compound  symmetry  case  functional  remark  result  experiment
GeSc$_2$Te$_4$  I-4  lattice fixed to that of GeIn$_2$Te$_4$  HSE06  -  average nearest-neighbour interatomic distance 2.806 angstrom; average distance from the Sc site to its 4 nearest neighbors 2.797 angstrom  -
RuB  Immm  -  PBEsol  -  D(E) averaged from about 0.2 eV below to about 0.2 eV above E$_F$ 0.295 states/eV per atom; average v$_F$ 6.385 10⁵ m/s; Voigt–Reuss–Hill shear modulus 157.7 GPa; Hill-averaged Young's modulus 404.9 GPa; Voigt-Reuss-Hill Poisson ratio ν$_{VRH}$ 0.284; isotropic aggregate V$_P$ 7.543 km s⁻¹  -
FeIrZn$_4$  C2/m  -  PET-OMat-S (machine-learned potential)  -  compression modulus 136 GPa  -
ScRh$_4$Al$_3$  Pmmm  lattice fixed to that of ScRh$_4$Ga$_3$  MS-PBEl  -  D(E) averaged from about 0.2 eV below to about 0.2 eV above E$_F$ 0.278 states/eV per atom  -
La$_2$Ag$_3$Pd  Pmm2  lattice fixed to that of La$_2$Ag$_3$Ni  AM05  -  D(E) averaged from about 0.2 eV below to about 0.2 eV above E$_F$ 0.744 states/eV per atom  -
Mn$_2$CrGeS$_6$  R3  -  SevenNet-0 (machine-learned potential)  -  V/N 17.7 Å^3/atom  -
C$_5$FeSe$_5$  C2/c  ε$_{biax}$ = +2% in the (100) plane  HSE06  -  computed E$_g$^dir 2.379 eV; hole effective mass (harmonic mean over directions) 1.108 mₑ  -
CaRhC  P4$_2$/mmc  -  SevenNet-l3i5 (machine-learned potential)  doubtful: it relaxed to a cell whose proportions differ from the given one's by over 8%  Voigt–Reuss–Hill shear modulus 45.11 GPa; Hill-averaged Young's modulus 116.4 GPa; c$_{11}$ 349.6 GPa; c$_{12}$ 57.39 GPa; c$_{13}$ 53.96 GPa; c$_{33}$ 64.30 GPa  -
CoNi$_{12}$Au$_3$  P4/mmm  -  PET-OMat-S (machine-learned potential)  -  V/N 12.1 Å^3/atom  -
Mn$_6$FeGaO$_2$  Fm-3m  -  PBEsol  -  compression modulus 107 GPa  -
MgHfNi$_4$  F-43m  ε$_{biax}$ = -3.6% in the (001) plane  r2SCAN  -  mass per unit volume 9.685 g/cc; average nearest-neighbour interatomic distance 2.436 angstrom; smallest first-neighbour distance of magnesium 2.723 angstrom; longest Mg–X distance (X = first-shell neighbor) 2.903 angstrom; out-of-plane strain ε$_⊥$ for the (001) orientation 4.059 %  -
U$_3$Si$_2$C$_2$  I4/mmm  -  optB88-vdW  doubtful: it includes the strain energy of another functional's geometry  formation energy from the elements -0.29 eV/atom  -
La$_2$VAlO$_6$  P4/mmm  -  MACE-MPA-0 (machine-learned potential)  -  c$_{44}$ 90.58 GPa; Voigt-Reuss-Hill Poisson ratio ν$_{VRH}$ 0.298; isotropic aggregate V$_P$ 6.835 km s⁻¹; polycrystalline shear wave velocity 3.667 km s⁻¹; Θ$_D$ (elastic) 536.7 K  -
AsCl$_5$  P2$_1$/c  -  r2SCAN+D3(BJ)  -  average distance from the As site to its 6 nearest neighbors 2.398 angstrom  -
LiBGeS4  I-4  -  MS0  -  V/N 18.9 Å^3/atom  -
CdTe  P42/mnm  -  PET-OMat-S (machine-learned potential)  -  V/N 38.3 Å^3/atom  CdTe (F-43m): volume = 34.01 Å³/atom (diffraction)
Ba$_2$AlNbO$_6$  Fm-3m  -  r2SCAN  doubtful: it includes the strain energy of another functional's geometry  formation energy from the elements -3.20 eV/atom  -
NaTaF$_6$  Fm-3m  ε$_{biax}$ = +1% in the (111) plane  HSE06  -  unit-cell parameter a 8.431 angstrom; mass per unit volume 3.526 g/cc; average nearest-neighbour interatomic distance 1.957 angstrom; smallest first-neighbour distance of tantalum 1.906 angstrom; longest Ta–X distance (X = first-shell neighbor) 1.906 angstrom; out-of-plane strain ε$_⊥$ for the (111) orientation -1.381 %  unstrained NaTaF6 (Fm-3m): a = 8.28 Å (powder X-ray diffraction)
NiTi  P31m  uniaxial strain ε = -2% along [0001]  PBEsol  -  magnetic moment per atom 0.00 μB/atom  -
CsRbBr$_2$F$_4$  R-3m  -  PBEsol  -  Θ$_D$ (elastic) 140.2 K  -
PbZnSSe  P6$_3$mc  -  B3PW91  -  computed E$_g$^dir 2.703 eV  -
Ti  P6/mmm  uniaxial strain ε = +1% along [0001]  rMS-RPBEl  -  V/N 17.3 Å^3/atom  unstrained Ti (P63/mmc): volume = 17.66 Å³/atom (diffraction)
Sr$_2$AuIn  Amm2  -  PBEsol  -  formation energy from the elements -0.53 eV/atom  -
KFeSe$_2$  C2/c  ε$_{biax}$ = -1.5% in the (001) plane  AM05  -  maximum atom-resolved spin moment 2.954 μB  unstrained KFeSe2 (C2/c): ordered moment = 3 μB (for Fe, moment perpendicular to chain)